In experiments on Ca2SnO4 (Pbam) at ambient pressure, the volume is 13.02 Å³/atom (diffraction).
Q: What does hybrid DFT (HSE06) give for Ca2SnO4 in Pbam, #55 (at 9 GPa)?
A: The volume is 12 Å³/atom.

Task: estimate the PET-OMat-S (machine-learned potential) result for ZrMo2SiC4 in P3m1 (+0.5% biaxial strain in the (10-10) plane).
Answer: volume 13 Å³/atom

Task: estimate the r2SCAN+D3(BJ)-ATM result for PtPdSe4 in C2/m, #12 (-0.75% biaxial strain in the (100) plane).
Answer: volume 20 Å³/atom

Task: estimate the hybrid DFT (HSE06) result for Pb5Sb2OTe in P4/mmm, #123.
Answer: volume 30 Å³/atom

Q: What does hybrid DFT (HSE06) give for Hg4Se3Te in R-3m, #166?
A: The volume is 25 Å³/atom.

Q: What does PET-OMat-S (machine-learned potential) give for IrNi2MgB in P4/mmm, #123?
A: The volume is 12 Å³/atom.

Q: What does DFT-PBEsol give for Sn2SeTe in P4/nmm, #129?
A: The volume is 29 Å³/atom.

Q: What does hybrid DFT (HSE06) give for Sc2PbSnO6 in R3, #146 (+1% biaxial strain in the (0001) plane)?
A: The volume is 13 Å³/atom.

Q: What does PET-OMat-S (machine-learned potential) give for Y2AsN in P4/mmm, #123?
A: The volume is 20 Å³/atom.

Q: What does r2SCAN+SOC give for Hf2Ge in I4/mcm (-2% biaxial strain in the (001) plane)?
A: The volume is 19 Å³/atom.

Q: What does DFT-PBEsol give for InGa5Sb6 in P-4m2, #115?
A: The volume is 30 Å³/atom.

Experiment gives SnO2 (P42/mnm) a volume of 11.92 Å³/atom (diffraction).
Q: What does DFT-PBEsol give for SnO2 in Ibam?
A: The volume is 17 Å³/atom.

Q: What does DFT (LDA) give for MgZr3P in Pm-3m, #221?
A: The volume is 23 Å³/atom.

Task: estimate the PET-OMat-S (machine-learned potential) result for Pb4AsI5 in C2/m, #12.
Answer: volume 42 Å³/atom

Q: What does MACE-MPA-0 (machine-learned potential) give for Ce4Mn4SiGe3 in I4mm, #107?
A: The volume is 19 Å³/atom.

Task: estimate the DFT-PBEsol result for TaWRu6 in P4/mmm.
Answer: volume 14 Å³/atom

Q: What does hybrid DFT (HSE06) give for BaAg2Se2 in I4/mmm, #139?
A: The volume is 25 Å³/atom.

Task: estimate the hybrid DFT (HSE06) result for Cu3AgIn in Cm, #8 (at 5 GPa) (remark: doubtful: it relaxed to a cell whose proportions differ from the given one's by over 8%).
Answer: volume 14 Å³/atom

Q: What does r2SCAN+rVV10 give for LaNiSi in Fdd2, #43?
A: The volume is 20 Å³/atom.

Task: estimate the DFT-PBEsol result for BeCu2GeTe3Se in P1, #1.
Answer: volume 24 Å³/atom

Task: estimate the r2SCAN0 result for In2AlGaSe4 in P1, #1.
Answer: volume 28 Å³/atom

Q: What does DFT (r2SCAN) give for BaSr2CdTe4 in P2/m?
A: The volume is 37 Å³/atom.

Q: What does DFT (r2SCAN) give for MgHfCu2Ga2 in P-3m1?
A: The volume is 16 Å³/atom.

In the lab, PbHfO3 (Pbam) shows a volume of 14.12 Å³/atom (diffraction).
Q: What does r2SCAN+rVV10 give for PbHfO3 in C2/m, #12?
A: The volume is 15 Å³/atom.

Q: What does DFT (LDA) give for Ga3BP4 in P-4m2, #115?
A: The volume is 17 Å³/atom.

Task: estimate the PET-OMat-S (machine-learned potential) result for Ti3VAl2C2 in P3m1, #156.
Answer: volume 13 Å³/atom

When Cl (Cmce) at ambient pressure is measured, the volume is 29.05 Å³/atom (diffraction).
Q: What does HSE06+D3 give for Cl in Cmce (at 8 GPa)?
A: The volume is 20 Å³/atom.

Task: estimate the DFT-PBEsol result for Zn2SSe in Pmc21, #26.
Answer: volume 21 Å³/atom

Q: What does PET-OMAD-S (machine-learned potential) give for CsLiS in P4/nmm?
A: The volume is 25 Å³/atom.

In the lab, Ge (Fd-3m) at ambient pressure shows a volume of 22.63 Å³/atom (diffraction).
Task: estimate the Tersoff (force field) result for Ge (at 1 GPa).
Answer: volume 22 Å³/atom

Task: estimate the DFT-PBEsol result for Sn5SSe3Te in R3m, #160 (+1.5% uniaxial strain along [0001]).
Answer: volume 27 Å³/atom

Task: estimate the DFT-PBEsol result for BaLaAuTe3 in P21/m, #11.
Answer: volume 34 Å³/atom